{"compound": "K2Cu3Ge5O14", "space_group": "P-1", "method": "r2SCAN+U", "highest magnetic moment on any atom [μ_B]": 0.71, "net magnetization [T]": 0.00, "min(E_non-FM) − EFM [meV per magnetic atom]": -2}
{"compound": "TlDySe2", "space_group": "R-3m", "method": "HSE06", "mean atomic volume [Å³ per atom]": 29.1}
{"compound": "Sc5Ru4Pb", "space_group": "P4/mmm", "method": "the RPA on formation and cohesion (on r2SCAN's orbitals)", "RPA cohesive energy [eV atom⁻¹]": 5.41, "ΔEf^RPA [eV atom⁻¹]": -0.51}
{"compound": "V3BO6", "space_group": "Pnma", "method": "r2SCAN+U", "magnetic moment per atom [Bohr magnetons per atom]": 0.60}
{"compound": "(20-1)-oriented Ga2Ti7O6 surface", "space_group": "C2/m", "method": "r2SCAN", "specific surface energy [J/m2]": 1.21}
{"compound": "Hf3WN4", "space_group": "Pm-3m", "method": "r2SCAN", "ΔHf [eV atom⁻¹]": -1.36}
{"compound": "Sm2FeGe4", "space_group": "Amm2", "method": "r2SCAN", "remark": "4f moments left out", "highest magnetic moment on any atom [μ_B]": 2.21, "net magnetization [T]": 0.00, "magnitude of the spin polarisation of the Fermi-level density of states [%]": 0.00, "min(E_non-FM) − EFM [meV per magnetic atom]": -63}
{"compound": "Li2MgZnN2", "space_group": "I-42d", "method": "r2SCAN", "shear modulus [GPa]": 90, "modulus of elasticity [GPa]": 215}
{"compound": "(10-10)-oriented Hf3Te4 surface", "space_group": "P63/m", "method": "r2SCAN", "specific surface energy [J/m2]": 0.56}
{"compound": "Cu4O3", "space_group": "I41/amd", "experiment": "volume = 12.09 Å³/atom (diffraction)", "method": "r2SCAN+U+rVV10", "mean atomic volume [Å³ per atom]": 11.8}
{"compound": "(101)-oriented BaLa2Ta2N6 surface", "space_group": "I4/mmm", "method": "r2SCAN", "specific surface energy [J/m2]": 1.05}
{"compound": "Mg4Rh7P6", "space_group": "Im-3m", "method": "r2SCAN", "theoretical density [g/cm3]": 6.89, "formation energy with respect to competing phases [meV atom⁻¹]": -10, "cohesive energy of the solid [eV atom⁻¹]": 4.68, "electronic density of states at the Fermi level N(EF) [per eV per atom]": 0.26}
{"compound": "Y5V2O12", "space_group": "P-1", "method": "derived from the filling of voids (a learned potential's choice of filling)", "specific capacity Q at full Li insertion [mAh/g]": 36}
{"compound": "BaAg2SiTe4", "space_group": "I-42m", "method": "the RPA on the volume (on r2SCAN's orbitals)", "RPA equilibrium volume [Å³ per atom]": 31.64}
{"compound": "CrRh5", "space_group": "Cmmm", "method": "r2SCAN", "shear modulus [GPa]": 152, "modulus of elasticity [GPa]": 376}
{"compound": "K2HgSnSe4", "space_group": "I-42m", "method": "AFQMC on cohesion (against r2SCAN)", "change in cohesive energy on going from DFT to auxiliary-field QMC [eV atom⁻¹]": 0.07}
{"compound": "Hf2NbIn", "space_group": "P4/mmm", "method": "r2SCAN", "shear modulus [GPa]": 49, "modulus of elasticity [GPa]": 129}
{"compound": "BaMn2Fe4O11", "space_group": "Cc", "method": "r2SCAN+U", "ΔHf [eV atom⁻¹]": -1.98}
{"compound": "HgCdTeSe", "space_group": "R3m", "method": "r2SCAN+rVV10", "theoretical density [g/cm3]": 6.83, "formation energy with respect to competing phases [meV atom⁻¹]": 41, "cohesive energy of the solid [eV atom⁻¹]": 2.22}
{"compound": "(331)-oriented G-phase Ti6Ni7Al16 surface", "system": "spin polarization neglected", "method": "r2SCAN", "specific surface energy [J/m2]": 2.00}
{"compound": "YAlTe3", "space_group": "Cmc21", "method": "r2SCAN+rVV10", "ΔHf [eV atom⁻¹]": -1.08}
{"compound": "BaY2O2", "space_group": "I4/mmm", "method": "r2SCAN", "ΔHf [eV atom⁻¹]": -2.50}
{"compound": "ZrVCl6", "space_group": "P-31m", "system": "wavelength: 589", "method": "HSE06 with independent particles, at long wavelengths", "long-wavelength refractive index (HSE06-IPA)": 1.89, "long-wavelength birefringence in the independent-particle approximation with HSE06 bands": 0.271}
{"compound": "ThCr2Si2-type ScCo2Si2", "method": "the RPA on the bulk modulus (on r2SCAN's orbitals)", "RPA bulk modulus [GPa]": 162.4}